K2AuBi (space group Cmcm, No. 63) by r2SCAN => a 10.71 Å, unit-cell parameter b 7.884 Å, cell length c 6.727 Å [measured: a = 10.632 Å (single crystal, single-crystal X-ray diffraction, on the paper's own axes)]
In3Al2As4Sb (space group C2, No. 5) by r2SCAN => a 6.023 Å, unit-cell parameter b 30.14 Å, cell length c 4.249 Å
HfZrAs2S2 (space group C2, No. 5), Ge_As defect, substitution level 1/10 by r2SCAN => a 6.247 Å, unit-cell parameter b 12.50 Å, cell length c 3.590 Å, average nearest-neighbor distance at the 6-coordinate dopant site 2.763 Å, volumetric strain based on volume per atom -0.150 %
TiTaRu2 (space group Cmmm, No. 65), Fe_Ru defect (site 1 of 2), substitution level 1/12 by r2SCAN => a 6.210 Å, unit-cell parameter b 18.67 Å, cell length c 3.106 Å, average nearest-neighbor distance at the 14-coordinate dopant site 2.851 Å, volumetric strain based on volume per atom -0.325 %
PdNiCuSn (space group I-4m2, No. 119), Bi_Sn defect, substitution level 1/8 by r2SCAN => a 3.950 Å, cell length c 7.360 Å, average nearest-neighbor distance at the 12-coordinate dopant site 2.778 Å, volumetric strain based on volume per atom 1.173 %
B1 indium arsenide, Ru_In defect, substitution level 1/16 by r2SCAN => a 5.664 Å, average nearest-neighbor distance at the 6-coordinate dopant site 2.502 Å, volumetric strain based on volume per atom -1.082 %
TiSn3S4Se4 (space group C2, No. 5), P_Se defect (site 1 of 2), substitution level 1/8 by r2SCAN => a 12.90 Å, unit-cell parameter b 7.564 Å, cell length c 7.483 Å, average nearest-neighbor distance at the 3-coordinate dopant site 2.459 Å, volumetric strain based on volume per atom 1.106 %
Hf2TaRu (space group P4/mmm, No. 123) by r2SCAN => a 3.219 Å, cell length c 7.116 Å
AgNbSe3 (space group Cmcm, No. 63) by r2SCAN => a 3.545 Å, unit-cell parameter b 14.69 Å, cell length c 8.221 Å, calculated density 6.792 g/cm³, ⟨d_NN⟩ 2.620 Å, Se–neighbour distance averaged over the 3 closest atoms 2.672 Å
RbNaTeBr6 (space group P312, No. 149) by PBEsol => a 7.356 Å, cell length c 7.341 Å, calculated density 3.453 g/cm³, ⟨d_NN⟩ 2.814 Å, shortest nearest-neighbor distance 2.710 Å
TiBi2, (101) film, about 9 Å thick by PBEsol => a 5.716 Å, unit-cell parameter b 5.716 Å, ⟨d_NN⟩ 2.817 Å, out-of-plane distance between the outermost atoms 7.403 Å
Ta3Nb2Mo2P7 (space group P3m1, No. 156), Hf_Nb defect (site 2 of 2), substitution level 1/6 by r2SCAN => a 3.303 Å, cell length c 23.01 Å, average nearest-neighbor distance at the 6-coordinate dopant site 2.585 Å, volumetric strain based on volume per atom 0.578 %
VNbO4 (space group I41/a) by r2SCAN => a 4.862 Å, cell length c 10.25 Å, calculated density 5.698 g/cm³, ⟨d_NN⟩ 1.945 Å, shortest nearest-neighbor distance 1.943 Å
Y3Si4 (space group Cmcm, No. 63), Ga_Si defect (next to 3 Si and 6 Y), 12.5% Ga substitution by PBEsol => a 3.952 Å, unit-cell parameter b 10.46 Å, cell length c 13.52 Å, average nearest-neighbor distance at the 9-coordinate dopant site 2.840 Å, volumetric strain based on volume per atom 0.742 %
L21 Co2FeSi, Pt_Fe defect, 25% Pt substitution by r2SCAN => a 5.651 Å, average nearest-neighbor distance at the 8-coordinate dopant site 2.502 Å, volumetric strain based on volume per atom 2.732 %
Mg7Sb (space group Fm-3m, No. 225), Cd_Mg defect (next to 12 Mg), substitution level 1/28 by r2SCAN => a 8.939 Å, average nearest-neighbor distance at the 12-coordinate dopant site 3.140 Å, volumetric strain based on volume per atom -0.791 %
TiSiO4 (titanium orthosilicate) (space group P-42_1m, No. 113) by HSE06 => a 4.362 Å, cell length c 5.667 Å, calculated density 4.311 g/cm³, ⟨d_NN⟩ 1.796 Å, shortest nearest-neighbor distance 1.762 Å
Ga3AlPAs3 (space group Pmm2), Zn substituting for Al, 1 in 4 by r2SCAN => a 3.967 Å, unit-cell parameter b 7.930 Å, cell length c 5.615 Å, average nearest-neighbor distance at the 4-coordinate dopant site 2.406 Å, volumetric strain based on volume per atom -0.292 %
CdZn6Te7 (space group R3m, No. 160) by r2SCAN => a 4.362 Å, cell length c 75.12 Å
Rh2Cu (space group P-3m1, No. 164), Zn_Cu defect, substitution level 1/9 by r2SCAN => a 2.667 Å, cell length c 6.426 Å, average nearest-neighbor distance at the 12-coordinate dopant site 2.656 Å, volumetric strain based on volume per atom 0.385 %
MgGa2Te4 (space group C2, No. 5) by HSE06 => a 8.778 Å, unit-cell parameter b 11.83 Å, cell length c 6.208 Å, calculated density 4.912 g/cm³, ⟨d_NN⟩ 2.661 Å, Ga–neighbour distance averaged over the 4 closest atoms 2.639 Å
Hf2InN (space group P6_3/mmc, No. 194), Nb_Hf defect, substitution level 1/16 by r2SCAN => a 3.221 Å, cell length c 14.81 Å, average nearest-neighbor distance at the 3-coordinate dopant site 2.259 Å, volumetric strain based on volume per atom -0.566 %
AgInSe2 (space group R-3m), Bi substituting for Se, 7.14% Bi by PBEsol => a 3.969 Å, cell length c 19.44 Å, average nearest-neighbor distance at the 6-coordinate dopant site 2.949 Å, volumetric strain based on volume per atom 2.056 %
In2AlAs2Sb (space group Cm) by HSE06 => a 14.31 Å, unit-cell parameter b 4.312 Å, cell length c 6.101 Å, calculated density 5.137 g/cm³, ⟨d_NN⟩ 2.566 Å, ∠(a, c) of the conventional cell 114.9 °